DFT results

We ran GFN1-xTB (tight binding) on AlGa₂As₃ (space group #119) and found that its atomic volume is 23 Å^3/atom. We ran LDA on beryllium telluride (space group #216) and found that its atomic volume is 21 Å^3/atom. When TaZrC₂ (space group #123) (m/n superlattice, m = 1, n = 1) is calculated with r²SCAN, the calculated bandgap energy is 0.0 eV. When Ga₃BAs₄ (space group #215) is calculated with TPSS, the atomic volume is 21 Å^3/atom. We ran GW (G₀W₀@PBE) on barium carbonate (space group #160) (uniaxial [0001] strain of +1.5%) and found that its calculated lowest direct bandgap is 7.210 eV. In the lab, Rb2SnCl6 (Fm-3m) shows a formation enthalpy of -1529 kJ/mol, or -1.761 eV/atom (powder, 298 K, solution calorimetry). We ran GGA-PBE on vacancy-ordered double perovskite rubidium hexachlorostannate (remark: doubtful: it includes the strain energy of another functional's geometry) and found that its ΔEf is -1.5 eV/atom. When rutile iridium oxide ((001) plane strained biaxially by +2.4%, remaining dimensions unchanged) is calculated with GGA-PBEsol, the DOS within ~0.2 eV of EF is 0.515 states/eV per atom, the Drude plasma energy ħω_p averaged over directions is 3.772 eV, the ħω_p,ab is 4.071 eV, the Drude plasma frequency for light polarized along c is 3.087 eV, the directionally averaged resistivity–mean free path product is 12.22 10⁻¹⁶ Ω m² and the basal-plane ρλ is 10.94 10⁻¹⁶ Ω m². We ran GGA-PBE on HfSiC2 (space group R3m) (remark: doubtful: it includes the strain energy of another functional's geometry) and found that its ΔEf is 0.0 eV/atom.